formula	symmetry	case	theory	remark	result	lab value
In2ScAlN4	I-4, tetragonal	-	HSE	-	computed band gap 2.78 eV	-
Zn2SeTe	R3m, rhombohedral	-	GGA-PBE	-	bulk modulus 50 GPa	-
Al3GaO6	Cm, monoclinic	-	r²SCAN	-	hole mass (harmonic mean over directions) 3.753 m_e	-
Pt3Al	Pm-3m	-	LDA	-	density of states within about 0.2 eV of the Fermi level 0.650 states/eV per atom; mean Fermi velocity 3.938 10⁵ m/s	-
ZnSnO2	Imma, orthorhombic	external pressure of 6 GPa	r²SCAN	-	volume 14.8 Å³ per atom	-
GeSe	-	freestanding sheet, uniaxial ΔL/L_0 = +1.6% along the in-plane direction orthogonal to a shortest lattice vector	LAK	-	energy relative to the unstrained cell 1.602 meV/atom; uniaxial stress, positive in tension 0.544 N/m	-
SrHfO3	P63/mmc, hexagonal	-	AM05	-	computed band gap 3.68 eV	SrHfO3 (cubic perovskite, Pm-3m): band gap 6.1 eV
ZnCdAsCl	P-6m2, hexagonal	-	PW91	-	elastic constant C44 18.06 GPa	-
LiMnO2	P2/c, monoclinic	shear strain of +1.5% between the [001] and [010] directions	SevenNet-0 (machine-learned potential)	-	energy relative to the unstrained cell 0.351 meV/atom; shear stress 0.767 GPa	-
TaNbP2	P-6m2, hexagonal	-	GGA-PBEsol	-	volume 15.5 Å³ per atom	-
WMoN2	P3m1, trigonal	ε_biax = +2% in the (0001) plane	r²SCAN	-	lattice constant a 2.905 Å; lattice constant c 22.75 Å; density 12.30 g/cm³; mean distance to the nearest neighbour 2.174 Å; shortest distance from N to its first shell of neighbours 2.140 Å; longest distance from N to its first shell of neighbours 2.269 Å	-
h-ScN	P63/mmc, hexagonal	-	GGA-PBEsol	doubtful	static dielectric constant 32.0	ScN (Fm-3m): static permittivity 29.5 (film, spectroscopic ellipsometry)
hexagonal CsMgCl3	P63/mmc	+1.5% uniaxial strain along [0001]	LDA	-	hole mass (harmonic mean over directions) 1.545 m_e; energy relative to the unstrained cell 1.045 meV/atom; uniaxial stress, positive in tension 0.858 GPa	-
Fe3Cu4In	Pmmm, orthorhombic	cell parameters taken from Fe3Rh4In	GGA-PBEsol	-	magnetic moment 1.07 μB per atom	-
WTi3S3Se5	Pm, monoclinic	-	PBE+D3(BJ)	-	volume 19.7 Å³ per atom	-
LiNi5O5F	P4/mmm, tetragonal	-	PBE+U	-	formation energy -1.54 eV per atom	-
AlGa7PAs7	Cm	-	GGA-PBE	-	electron effective mass 0.04 electron masses	-
MoSTe	-	freestanding sheet	HSE06@PBE	-	computed band gap 1.74 eV	-
Cs2Pb2Br3I3	Pmmm, orthorhombic	external pressure of 1 GPa	GGA-PBE	-	electron effective mass 0.13 electron masses	-
Pb2HfNbO6	P4/mmm	+0.75% biaxial strain in the (001) plane	optB88-vdW	-	volume 14.1 Å³ per atom	-
Mo2ReS5Se	-	freestanding sheet, strained +0.8% along both in-plane axes	CHGNet 0.3.0 (machine-learned potential)	-	energy relative to the unstrained cell 1.606 meV/atom; mean in-plane stress, positive in tension 1.012 N/m	-
NiMg	Pm-3m, cubic	-	PET-MAD-S 1.6 (machine-learned potential)	-	bulk modulus 86 GPa	-
CrMnB8	C2/m, monoclinic	ε_biax = +0.5% in the (001) plane	MACE-MPA-0 (machine-learned potential)	-	volume 7.5 Å³ per atom	-
orthorhombic Ni2Si	-	-	GGA-PBEsol	-	longest distance from Ni to its first shell of neighbours 2.680 Å	-
Ni3Al4	R-3m, rhombohedral	shear strain of +6.75% between the [0001] and [1-100] directions	MEAM (force field)	-	energy relative to the unstrained cell 11.80 meV/atom; shear stress 3.912 GPa	-
TlFeTiO4	Pnma	-	r²SCAN	-	magnetic moment 0.00 μB per atom	-
Bi2Pd	I4/mmm, tetragonal	-	GGA-PBEsol	-	computed band gap 0.00 eV	band gap 0 eV (a metal, no gap)
ZrTiMo4N6	P-3m1, trigonal	-	PET-OMAD-S (machine-learned potential)	-	elastic constant C44 241.9 GPa	-
zircon-type ZrSiO4	-	-	GGA-PBE	-	electron effective mass 3.28 electron masses	-
cubic BaSnO3	Pm-3m, cubic	Amm2 symmetry before relaxation	TPSS	doubtful: it includes the strain energy of another functional's geometry	formation energy -2.27 eV per atom	-
YGa2Al3N6	P3m1, trigonal	ε_biax = +2% in the (11-20) plane	GGA-PBEsol	-	hole mass (harmonic mean over directions) 0.517 m_e	-
Cd4S2SeTe	R3m, rhombohedral	ε_biax = +2% in the (0001) plane	PET-OMat-S (machine-learned potential)	-	energy relative to the unstrained cell 5.513 meV/atom; mean in-plane stress, positive in tension 1.484 GPa	-